PBE+D3(BJ) gives Sb4Se3Te2S [Pm] a mean atomic volume of 28 A^3/atom. DFT-PBE gives the (10-10) face of FeMg2SrH8 [No. 164] (7.8 Å film) (remark: doubtful) a calculated bandgap of 1.8 eV. DFT-PBE predicts that a film, in (10-10) orientation, of zirconium nitride (about 8 Å thick, with Nb for the outermost Zr) has a density of states within about 0.2 eV of the Fermi energy of 0.409 states/eV per atom. DFT (r2SCAN) gives the (100) face of Cu2NbTi [No. 10] (4.8 Å film) (remark: doubtful: it includes the strain energy of another functional's geometry) a surface energy per unit area of 2.2 J m-2. DFT (r2SCAN) gives RuNiSi [P-62m] a formation energy from the elements of -0.3 eV/atom. DFT-PBEsol gives the (001) face of La2SO6 [No. 15] (11.9 Å film) a surface energy per unit area of 0.8 J m-2. LAK gives a Sb-on-S substitution (Sb_S) (next to 3 Nb) in SnNbS4 [No. 164] (6.25% Sb) a density of states within about 0.4 eV of the Fermi energy of 0.275 states/eV per atom. DFT-PBEsol gives the (11-20) face of NbZrCN [No. 160] (8.0 Å film) (remark: doubtful) a density of states within about 0.2 eV of the Fermi energy of 0.404 states/eV per atom. PBE+D3(BJ) gives Pb substituting for Sb (next to 3 Se and 3 Te) in Sb4SeTe5 [C2/m] (1 in 12) an a of 7.263 Å, a b-axis lattice constant of 4.250 Å, a cell length c of 19.98 Å, a mean dopant-site bond length (CN = 6) of 3.103 Å and a change in average atomic volume of 0.236 %. DFT-PBEsol gives a neutral La monovacancy (V_La) in lanthanum tantalate [No. 15] (24-atom cell) an average outward displacement of the defect's nearest neighbors of 0.156 Å and a maximum atomic displacement in the host lattice of 0.276 Å. DFT-PBEsol gives the (11-20) surface of SnGeSeTe [R3m] (4.2 Å film) an E_vac − E_CBM of 3.9 eV. DFT-PBEsol gives CrTaC2 [R-3m] an a of 3.073 Å, a cell length c of 14.31 Å, a density of 10.94 g/cc, an avg. NN distance rNN of 2.115 Å and a minimum atomic pair distance r_min of 2.090 Å. DFT-PBEsol predicts that a neutral S-on-Se antisite defect (S_Se) in a sheet of Ga2SeS (36-atom cell) has a thickness excluding van der Waals radii of 4.731 Å, an average outward displacement of the defect's nearest neighbors of -0.025 Å and a maximum atomic displacement in the host lattice of 0.034 Å. SevenNet-0 (machine-learned potential) predicts that the (010) face of strontianite (strontium carbonate) (10.3 Å film) has a surface energy per unit area of 0.8 J m-2. DFT (LDA) gives the (110) face of Sn3Si [No. 122] (8.4 Å film) a WF of 4.6 eV. hybrid DFT (HSE06) gives a two-dimensional structure of copper tungsten sulfide [No. 111] (2 layers) an E_vac − E_CBM of 4.0 eV. DFT-PBEsol gives Zr2Ti3N5 [R-3m] an a of 3.077 Å and a cell length c of 37.67 Å. rSCAN predicts that a neutral Ba vacancy in cubic perovskite BaMoO3 [Pm-3m] (40-atom cell, from the pure elements) (remark: doubtful: it includes the strain energy of another functional's geometry) has an E_f of 4.1 eV. DFT (r2SCAN) predicts that Co4ZrCaSi4 [No. 12] (remark: doubtful: it includes the strain energy of another functional's geometry) has a formation energy from the elements of -0.6 eV/atom. DFT-PBEsol predicts that Ti2SiGe [P21/m] has a density of states within about 0.4 eV of the Fermi energy of 0.452 states/eV per atom. DFT-PBE predicts that an Au-on-Cd substitution (Au_Cd) in Cd2Zr [No. 227] (1 in 16) has a ΔE_sub of -0.5 eV. MACE-MPA-0 (machine-learned potential) predicts that the (100) surface of Ru2PSb [Pmn21] (9.4 Å film) has a surface energy per unit area of 1.2 J m-2. DFT-PBEsol gives a Si-on-In substitution (Si_In) (site 2 of 3) in In3GaO6 [No. 146] (1 in 12) an a of 5.354 Å, a cell length c of 14.19 Å, a mean dopant-site bond length (CN = 6) of 1.859 Å and a change in average atomic volume of -1.439 %. DFT-PBEsol gives the (100) face of NiPdSi2 [No. 4] (9.0 Å film) a density of states within about 0.2 eV of the Fermi energy of 0.371 states/eV per atom. PBE+D4 gives the (001) face of GaAu [No. 62] (16.1 Å film) (remark: doubtful) a density of states within about 0.2 eV of the Fermi energy of 0.351 states/eV per atom. DFT-PBEsol gives Cu substituting for Cd in CdZn5STe5 [P3m1] (1 in 4) (remark: doubtful: the moment doesn't fit the electron count, so bands are partly filled on this k-mesh) a net spin magnetisation per cell of 0.555 μB and a maximum local spin moment of 0.086 μB. DFT-PBE predicts that the (100) face of CsCNO [No. 62] (7.8 Å film) has a VBM depth below vacuum of 5.5 eV. MACE-MPA-0 (machine-learned potential) predicts that yttrium niobate [No. 4] has a mean atomic volume of 13 A^3/atom. When YNbO4 (C2/c) is measured, the volume is 12.22 Å³/atom (diffraction). PBE+D3(BJ) predicts that an I-on-Te substitution (I_Te) (site 1 of 6) in Pd4TiTe6Se4 [No. 156] (16.7% I) has an a of 3.853 Å, a cell length c of 26.65 Å, a mean dopant-site bond length (CN = 3) of 2.838 Å and a change in average atomic volume of 1.660 %. MACE-MPA-0 (machine-learned potential) gives Al4HgNi [No. 166] a formation energy from the elements of -0.2 eV/atom. HSE06@PBE gives the (11-20) face of AlGaPSb [No. 160] (8.2 Å film) a calculated bandgap of 1.4 eV. MACE-MPA-0+D3(BJ) (machine-learned potential) predicts that a two-dimensional structure of 4H-tin disulfide (3 layers) has a cleavage energy Ecl of 0.4 J m-2.